Computed values

When lithium cyanamide in #139 (-3% biaxial strain in the (001) plane) is calculated with DFT (PBEsol), the calculated E_g is 3.73 eV. We ran GW (G0W0 from PBEsol) on antifluorite sodium selenide in #225 (at 2 GPa) and found that its calculated E_g is 3.89 eV. When zinc-blende GaAs in F-43m (+2.25% shear strain between [110] and [001]) is calculated with GW (G0W0 from PBE), the calculated E_g is 1.10 eV. As measured, unstrained GaAs (zincblende, F-43m) has a band gap of 1.43 eV. We ran PBE+D3(BJ) on CsK3F4 in #221 and found that its calculated E_g is 5.07 eV. We ran DFT (PBEsol) on Pt7Cu in #225 and found that its calculated E_g is 0.00 eV. We ran HSE06@PBE on zinc telluride in #216 (+2% uniaxial strain along [111]) and found that its calculated E_g is 2.07 eV. When unstrained ZnTe (F-43m) is measured, the band gap is 2.3 eV (bulk). When rhombohedral aluminum carbide in #166 (at 12 GPa) is calculated with r2SCAN meta-GGA, the calculated E_g is 1.67 eV. In the lab, Al4C3 (R-3m) at ambient pressure shows a band gap of 2.3 eV (single crystal, optical absorption). We ran GW (G0W0 from PBE) on InGa2AlAs4 in P-4m2 (on the lattice of InGa2AlP4) and found that its calculated E_g is 1.51 eV. When half-Heusler TiNiGe (at 3 GPa) is calculated with GW (G0W0 from PBE), the calculated E_g is 0.99 eV. When HfTi3N4 in #187 is calculated with DFT (PBEsol), the calculated E_g is 0.00 eV. We ran r2SCAN meta-GGA on WMoC in #119 and found that its calculated E_g is 0.00 eV. We ran GLLB-SC on B4 zinc oxide (at 4 GPa) and found that its calculated E_g is 2.38 eV. When ZnO (P63mc) at ambient pressure is measured, the band gap is 3.37 eV (300 K). When InAl2BN4 in #111 (-1% uniaxial strain along [001]) is calculated with PBE0@PBE, the calculated E_g is 3.92 eV. When Pd2BC2 in #139 is calculated with DFT (PBEsol), the calculated E_g is 0.00 eV. When tetragonal lithium indium oxide (+1% biaxial strain in the (001) plane) is calculated with HSE06@PBE, the calculated E_g is 3.34 eV. Measurements on unstrained LiInO2 (tetragonal, I41/amd) find a band gap of 4.0 eV (powder, UV-vis diffuse reflectance). We ran DFT (PBEsol) on B1 rubidium fluoride and found that its calculated E_g is 5.62 eV. When it is measured, the band gap is 10.4 eV.